DFT results

With r²SCAN, we obtain for PtZr$_2$La (P4$_2$/nbc, tetragonal) (remark: the magnetic order is undecided) a largest atomic moment of 0.25 μB, a magnetisation of 0.00 T, a size of the spin polarisation at Fermi level of 0.00 % and a lead of parallel spins over the best other order of -4 meV per magnetic atom.

With r²SCAN, we obtain for Fe2Ga3 (P-3m1) (remark: the magnetic order is undecided) a largest atomic moment of 2.44 μB, a magnetisation of 0.00 T, a size of the spin polarisation at Fermi level of 0.00 % and a lead of parallel spins over the best other order of -2 meV per magnetic atom.

Calculations on AlRu$_2$Si$_2$ (I4/mmm, tetragonal) with r²SCAN yield a largest atomic moment of 0.47 μB, a magnetisation of 0.18 T, a size of the spin polarisation at Fermi level of 100 % and a lead of parallel spins over the best other order of 6.6 meV per magnetic atom.

Calculations on NiCo$_2$Mn$_2$Sb$_2$ (Pmn2$_1$, orthorhombic) with r²SCAN yield a largest atomic moment of 3.83 μB, a magnetisation of 1.12 T, a size of the spin polarisation at Fermi level of 93 % and a lead of parallel spins over the best other order of 23 meV per magnetic atom.

Calculations on Fe$_6$NbGe$_6$ (Immm, orthorhombic) with r²SCAN yield a largest atomic moment of 2.51 μB, a magnetisation of 0.00 T, a size of the spin polarisation at Fermi level of 0.00 % and a lead of parallel spins over the best other order of -22 meV per magnetic atom. Experiment gives Fe6NbGe6 (P6/mmm) an ordered moment of 2.05 μB (for Fe, 2 K, powder neutron diffraction).

With r²SCAN, we obtain for TiScSi (P4/nmm, tetragonal) (remark: the magnetic order is undecided) a largest atomic moment of 0.60 μB and a lead of parallel spins over the best other order of 1 meV per magnetic atom.

Calculations on CoPt8 (Immm) with r²SCAN yield a largest atomic moment of 2.33 μB, a magnetisation of 0.41 T, a size of the spin polarisation at Fermi level of 15 % and a lead of parallel spins over the best other order of 20 meV per magnetic atom.

With r2SCAN+U, we obtain for NiPb$_2$F$_6$ (P4$_2$/ncm, tetragonal) a largest atomic moment of 1.73 μB, a magnetisation of 0.00 T and a lead of parallel spins over the best other order of -42 meV per magnetic atom.

Calculations on CuRhNi$_2$ (P4/mmm, tetragonal) with r²SCAN (remark: the magnetic order is undecided) yield a largest atomic moment of 0.91 μB, a magnetisation of 0.57 T, a size of the spin polarisation at Fermi level of 39 % and a lead of parallel spins over the best other order of 3 meV per magnetic atom.

Calculations on MnZrGe (I4/mmm, tetragonal) with r²SCAN yield a largest atomic moment of 3.63 μB, a magnetisation of 0.00 T, a size of the spin polarisation at Fermi level of 0.00 % and a lead of parallel spins over the best other order of -44 meV per magnetic atom.

Calculations on CmBN$_2$ (R$\bar{3}$c, rhombohedral) with r²SCAN yield a largest atomic moment of 6.47 μB, a magnetisation of 0.00 T and a lead of parallel spins over the best other order of -30 meV per magnetic atom.

With r²SCAN, we obtain for Ti4Mo3Co (R-3m) a largest atomic moment of 0.80 μB, a magnetisation of 0.00 T, a size of the spin polarisation at Fermi level of 0.00 % and a lead of parallel spins over the best other order of -4 meV per magnetic atom.